When F1 Li1 is calculated with SCAN, the average volume per atom is 7.8 Å³ per atom. Experiment gives it a volume of 8.17 Å³/atom (diffraction). We ran DFT-PBEsol on trigonal ordered AlP₀.₅As₀.₅ (P3m1, trigonal) (-3% isotropic strain within the (112̄0) plane) and found that its unit cell dimension a is 3.870 angstrom, its unit-cell parameter c is 18.82 angstrom, its density ρ is 3.179 g cm⁻³, its mean nearest-neighbor separation is 2.361 angstrom, its minimum first-shell distance around P is 2.338 angstrom and its distance from P to its farthest first-shell neighbor is 2.381 angstrom. We ran DFT-r2SCAN on Al2NP (P3m1) (remark: without LO-TO splitting) and found that its top zone-centre optical mode is 664 1/cm. When YInAlGaO6 (R3) is calculated with r²SCAN+D3(BJ)-ATM, the calculated direct band gap is 3.606 eV. When Rb2LiLuCl6 (R-3m) is calculated with MACE-MPA-0 (machine-learned potential), the ΔE_f is -2.22 eV/atom. When hexagonal As1 Ta1 (P6̄2m, hexagonal) is calculated with DFT-PBEsol, the N(E) within ~0.2 eV of E_F is 0.369 states/eV per atom, the arithmetic mean of the Voigt and Reuss shear moduli is 41.87 GPa, the E_Hill is 114.5 GPa, the elastic constant C11 is 176.0 GPa, the elastic constant C12 is 136.0 GPa and the elastic constant C13 is 107.5 GPa. We ran r²SCAN+rVV10 on hexagonal ordered InSe₀.₅S₀.₅ (P6̄m2, hexagonal) and found that its hole effective mass m_h* harmonically averaged over directions is 0.256 m0. We ran r²SCAN+D3(BJ) on α-Bi₂SeO₅ (-4.5% isotropic strain within the (100) plane) and found that its m_e* is 0.67 m0.